First-principles data

crystal, space group, system, measured, theory, remark, result
Sc3PtGa5, P-62m, -, -, MS-PBEl, -, density of states within about 0.4 eV of the Fermi level 0.255 states/eV per atom
HfV3Al2C2, P3m1, "titanium incorporated on the vanadium sublattice (Ti_V) (site 3 of 3), 1/12 substitution", -, DFT-r2SCAN, -, density of states within about 0.4 eV of the Fermi level 0.502 states/eV per atom
ZrNiInSe3, Cmcm, -, -, DFT-PBEsol, -, density of states within about 0.4 eV of the Fermi level 0.507 states/eV per atom
CoNi4Cu3, P1, -, -, DFT-HSE06, -, density of states within about 0.4 eV of the Fermi level 0.266 states/eV per atom; spin polarisation near the Fermi level -21.60 %; largest spin moment on one atom 2.188 μB
Ta2NbWS8, P3m1, "neutral tungsten-site vacancy (VW), 48-atom supercell", -, r²SCAN+SOC, "doubtful: the cells may differ in a second way, such as a distortion that only some of them made, so their differences needn't come from the stated change", density of states within about 0.4 eV of the Fermi level 0.582 states/eV per atom
La8As3Se5, R-3m, "neutral lanthanum-site vacancy (VLa) (next to 2 As and 4 Se), 32-atom supercell", -, DFT-HSE06, -, density of states within about 0.4 eV of the Fermi level 0.326 states/eV per atom
Co2WSiGe, Cmcm, -, -, DFT-HSE06, -, density of states within about 0.4 eV of the Fermi level 0.437 states/eV per atom; shear modulus (Hill average) 74.19 GPa; Young's modulus (Hill average) 201.6 GPa; highest zone-centre vibration of the computed cell 508.1 cm⁻¹; energy of mixing from Co2WSi2 and Co2WGe2 in the I4/mmm structure 8.499 meV/atom; Poisson's ratio (Hill average) 0.359
Mg3Y3Au2Al, P-62m, "neutral antisite aluminum on the gold sublattice (AlAu), 27-atom supercell", -, DFT-r2SCAN, -, density of states within about 0.4 eV of the Fermi level 0.565 states/eV per atom
Hf2Zr2NbS10, P3m1, -, -, optB88-vdW, -, density of states within about 0.4 eV of the Fermi level 0.217 states/eV per atom
SrCaPt6Ga4, P6/mmm, -, -, DFT-r2SCAN, doubtful, density of states within about 0.4 eV of the Fermi level 0.231 states/eV per atom
Zr4MoIn3, P4/mmm, "neutral Mo interstitial, 32-atom cell", -, OFR2, -, density of states within about 0.4 eV of the Fermi level 0.606 states/eV per atom
RbMnAs, P4/nmm, -, "ordered moment = 4.05 μB (powder, for Mn, 10.6 K, neutron diffraction)", optB88-vdW, doubtful: this method may have relaxed the cell to another structure than the given one, density of states within about 0.4 eV of the Fermi level 0.477 states/eV per atom; largest spin moment on one atom 3.172 μB
A15 Nb3In, -, "titanium incorporated on the niobium sublattice (TiNb), 1/24 substitution", -, DFT-HSE06, "doubtful: the cells may differ in a second way, such as a distortion that only some of them made, so their differences needn't come from the stated change", density of states within about 0.4 eV of the Fermi level 0.863 states/eV per atom
Ba3In5, P63/mmc, "neutral In vacancy (10-fold site), 32-atom cell", -, DFT-r2SCAN, -, density of states within about 0.4 eV of the Fermi level 0.531 states/eV per atom
Mo5B2P, Fmmm, "arsenic incorporated on the phosphorus sublattice (AsP), 1/4 substitution", -, DFT-r2SCAN, -, density of states within about 0.4 eV of the Fermi level 0.621 states/eV per atom
Ta3NbV, C2/m, -, -, DFT-r2SCAN, -, density of states within about 0.4 eV of the Fermi level 1.353 states/eV per atom